First-principles data

According to r2SCAN+rVV10, InCa$_2$N (Cmcm) has a mass density of 4.01 g cm⁻³, a crystal binding energy relative to isolated atoms of 3.84 eV per atom and a DOS at the Fermi level of 0.283 per eV per atom. Experimentally, InCa2N (orthorhombic) has a density of 3.915 g/cm³ (single crystal, 160 K, X-ray density from lattice parameters).
According to r²SCAN, VNb$_4$Te$_4$ (I4/m) has a mean atomic volume of 23.2 Å³ per atom.
At the r²SCAN level, NASICON-type RbTi$_2$P$_3$O$_{12}$ shows a formation energy per atom of -2.79 eV per atom.
According to r²SCAN, MgNH (P4/nmm) has a formation energy per atom of -0.71 eV per atom.
According to r2SCAN+rVV10, GaScCs$_2$Cl$_6$ (Fm$\bar{3}$m) has a mass density of 3.26 g cm⁻³, an energy above the lowest-energy combination of other phases of 58 meV/atom and a crystal binding energy relative to isolated atoms of 3.84 eV per atom.
At the r²SCAN level, ZnAs$_2$ (I4$_1$22) shows a formation energy per atom of -0.14 eV per atom. When ZnAs2 (P21/c) is measured, the formation enthalpy is -73.61 kJ/mol (emf of a molten-salt cell).
According to r2SCAN+U, CrMnLiO$_4$ (Imma) has a mass density of 4.30 g cm⁻³ and an energy above the lowest-energy combination of other phases of -32 meV/atom.
According to scattering in proportion to the density of states in r2SCAN with spin-orbit coupling, Tl$_2$SeCl$_6$ (Fm$\bar{3}$m) (temperature: 600, doping: 21) has a S (n-type, 10²¹ cm⁻³, 600 K, 1/τ ∝ DOS) of -30 μV K⁻¹ and a thermopower at 600 K for hole doping of 10²¹ cm⁻³ in the DOS scattering model of 260 μV K⁻¹.
According to GGA-PBEsol, LuMgPd2 (Fm-3m) (wavelength: 633, thickness: 10) has a ⟨σ$_{abs}$⟩/V over the 700–1350 nm band for a small sphere in H₂O of 2.6 μm² per μm³ and an average interband ε$_2$ from 800 to 2500 nm of 11.9.
At the r²SCAN level, GaNaS$_2$ (I$\bar{4}$2d) shows a total (electronic + ionic) dielectric constant of 8.0.
According to r2SCAN+rVV10, Tl$_3$BO$_3$ (P6$_3$/m) has a total magnetic moment per atom of 0.00 μ_B/atom.
At the HSE level, MgSbAsO$_6$ (P312) shows a mean atomic volume of 10.8 Å³ per atom.